Calculated properties

Cs2Rb8Cr11Te16 [Cm] by r2SCAN meta-GGA -> volume 36.5 Å³/atom
LiBiO2 [P2_1/c] by r2SCAN+rVV10 -> volume 14.4 Å³/atom; vs experiment: LiBiO2 (Ibam): volume 14.51 Å³/atom (diffraction)
Be15Cr2O18 [P-31m] by r2SCAN+U -> volume 7.3 Å³/atom
TlAsS2 [Cc] by r2SCAN meta-GGA -> volume 28.8 Å³/atom; vs experiment: TlAsS2 (P21/c): volume 25.65 Å³/atom (diffraction)
Ta2AgB3 [Pmmn] by r2SCAN+rVV10 -> volume 11.1 Å³/atom
Sc2GeTe [R-3m] by r2SCAN meta-GGA -> volume 23.4 Å³/atom
Sn5PoTe4 [I4/m] by r2SCAN+rVV10 -> volume 32.1 Å³/atom
NiPt5H2 [P-3m1], no spin by r2SCAN meta-GGA -> volume 11.5 Å³/atom
InVO3 [P6_3mc] by r2SCAN+U -> volume 11.9 Å³/atom
AlSi2As [P3m1] by r2SCAN meta-GGA -> volume 21.5 Å³/atom
Mg2NbB6 [P6/mmm] by r2SCAN meta-GGA -> volume 9.4 Å³/atom
ScZr3MoTc7 [P3m1] by r2SCAN meta-GGA -> volume 17.1 Å³/atom
BaSnGeAs2 [P4_2mc] by HSE06 hybrid DFT -> volume 29.3 Å³/atom
GaAlH4SeSBrCl5 [P1] by r2SCAN+rVV10 -> volume 21.6 Å³/atom
Cs2LiBi [P6_3/mmc] by HSE06+D3 -> volume 40.3 Å³/atom
Ba3Sn2O6 [R3c] by HSE06 hybrid DFT -> volume 18.0 Å³/atom